DFT results

| compound | space group | method | result | experiment |
|---|---|---|---|---|
| Cu6S5Se | R3m | r2SCAN | mass per unit volume 4.848 g/cc; mean nearest-neighbor separation 2.241 Å; lattice parameter a 3.653 Å; c-axis length 55.18 Å; Cu-site bond length averaged over the 4 nearest neighbours 2.260 Å | - |
| SmHfSi | I4/mmm | PBEsol | mass per unit volume 8.697 g/cc; mean nearest-neighbor separation 2.897 Å; lattice parameter a 4.139 Å; c-axis length 15.91 Å; Hf-site bond length averaged over the 8 nearest neighbours 2.866 Å | - |
| EuCd2P2 | P-3m1 | PBEsol | mass per unit volume 6.617 g/cc; mean nearest-neighbor separation 2.685 Å; lattice parameter a 4.287 Å; c-axis length 6.919 Å; Eu-site bond length averaged over the 6 nearest neighbours 2.982 Å | a = 4.325, c = 7.177 Å (trigonal CaAl2Si2-type, 298 K, XRD) |
| C4H5N3Se | P-1 | r2SCAN+D3(BJ) | mass per unit volume 2.047 g/cc; mean nearest-neighbor separation 1.188 Å; lattice parameter a 6.440 Å; lattice parameter b 6.576 Å; Se-site bond length averaged over the 2 nearest neighbours 1.932 Å | - |